Calculated properties

* V2Cu3Pd3 in C222: hybrid DFT (HSE06) (remark: not the ground state; doubtful) volume 14 Å³/atom
* ZrIr2Cu in P4/mmm, No. 123: BEEF-vdW volume 16 Å³/atom
* BTaO4 in F-43m, No. 216: hybrid DFT (HSE06) volume 18 Å³/atom; vs expt.: BTaO4 (I41/amd): volume 8.82 Å³/atom (diffraction)
* Ni6In5Sn in R32, No. 155: r²SCAN+rVV10 volume 17 Å³/atom
* chalcopyrite AgFeSe2: r²SCAN+rVV10 volume 24 Å³/atom
* MgCuInSn in P3m1, No. 156: DFT-PBEsol volume 22 Å³/atom
* W2Ti2GeSi7 in P4mm, No. 99: r²SCAN+D3(BJ)-ATM volume 14 Å³/atom
* V2MoRu in P4/mmm, No. 123: r²SCAN+SOC volume 14 Å³/atom
* TiNbAu in P4/nmm, No. 129: SCAN+rVV10 volume 17 Å³/atom
* Ce2Co2Si3Ge3 in C2, No. 5: SevenNet-l3i5 (machine-learned potential) volume 17 Å³/atom
* TiAuAg2 in I4/mmm, No. 139: optB88-vdW volume 17 Å³/atom
* HfZrCSe in P-6m2, No. 187: rSCAN volume 16 Å³/atom